First-principles data

NaHfS2 (R-3m) by r²SCAN+SOC -> calculated band gap 0.0 eV
Y2CoNiSe6 (R-3) by HISS+SOC -> calculated band gap 0.0 eV
AgZnSO4F (C2/c) by hybrid DFT (HSE06) -> calculated band gap 4.5 eV
BiPO4 (bismuth orthophosphate) (Cmcm), at 4 GPa by DFT (r2SCAN) -> calculated band gap 4.4 eV; vs expt.: BiPO4 (phase not stated) at ambient pressure: band gap = 3.85 eV
epsilon-Ag3Sn by SCAN+rVV10 -> calculated band gap 0.0 eV; vs expt.: band gap = 0 eV (a metal, no gap)
FeSi2 (iron disilicide) (Fm-3m), -0.5% biaxial strain in the (111) plane by HSEsol -> calculated band gap 0.0 eV; vs expt.: unstrained FeSi2 (beta (orthorhombic), Cmce): band gap = 0.81 eV (single crystal, 70 K, optical transmission)
GaSb3Se4Te2 (R3m), +1.6% biaxial strain in the (0001) plane, other dimensions held by hybrid DFT (HSE06) -> calculated band gap 0.4 eV
Mo3RhAl4 (Cmmm), on the lattice of Ru3RhAl4 by HISS -> calculated band gap 0.0 eV
ordered Mg0.5Zn0.5SiSb2 (I-4) by DFT (PBEsol) -> calculated band gap 0.5 eV
M-fergusonite lutetium orthoniobate, +1.6% uniaxial strain along [100] by DD-r²SCANH -> calculated band gap 6.1 eV
ScNiSi (P-62m), on the lattice of ScNiAl by hybrid DFT (HSE06) -> calculated band gap 0.0 eV
Ag2PbBr4 (C2/m), +1.5% biaxial strain in the (010) plane by DFT (r2SCAN) (remark: doubtful: it relaxed to a cell whose proportions differ from the given one's by over 8%) -> calculated band gap 2.8 eV
ordered Mg0.25Zn0.75S0.5Se0.5 (R3m) by M06-HF -> calculated band gap 7.7 eV
Pd4AuSn (C2/m), +0.75% uniaxial strain along [001] by HSEsol -> calculated band gap 0.0 eV
In4N2PSb (Cm) by N12 -> calculated band gap 0.0 eV
Cu2CdPbS2Se2 (Fmm2) by HISS (remark: doubtful) -> calculated band gap 0.6 eV
ordered RhCd0.5Hg1.5 (Cmmm), -1.5% uniaxial strain along [010] by HISS+SOC -> calculated band gap 0.0 eV
InBiO4 (P2/c) by HISS -> calculated band gap 2.4 eV
KGaSe2 (C2/c), +2.4% biaxial strain in the (001) plane, other dimensions held by hybrid DFT (HSE06) -> calculated band gap 3.4 eV
L12 TaIr3 (Pm-3m) by hybrid DFT (HSE06) -> calculated band gap 0.0 eV
Bi2SSe2 (Pnnm) by WC -> calculated band gap 0.5 eV
In3BP3As (R3m) by HSEsol -> calculated band gap 0.0 eV
Fr3HBrCl (C2/m) by r²SCAN+D3(BJ)-ATM -> calculated band gap 3.0 eV
wurtzite indium monophosphide, -1.5% biaxial strain in the (10-10) plane by mBJ -> calculated band gap 1.7 eV; vs expt.: InP (P63mc): band gap = 1.42 eV (nanostructure, 300 K, photoluminescence)
Be2Al2Si2P5N (P1), -3.6% uniaxial strain along [100] by M08-HX -> calculated band gap 3.6 eV
Mg2YSbO6 (R-3) by hybrid DFT (HSE06) -> calculated band gap 5.6 eV
ordered Pd5Zn0.5Cd0.5 (C2/m) by HISS -> calculated band gap 0.0 eV
WTa2 (P-1) by HISS -> calculated band gap 0.0 eV
La2PtAg3 (Pmm2) by hybrid DFT (HSE06) -> calculated band gap 0.0 eV
Ca2SnTe3 (P-3m1) by TASK -> calculated band gap 2.2 eV
HfSnO4 (Cmmm), at 2.5 GPa by DFT (PBEsol) -> calculated band gap 2.4 eV
ordered NaBeAs0.25P0.75 (I4mm), at 9 GPa by DFT (r2SCAN) -> calculated band gap 1.9 eV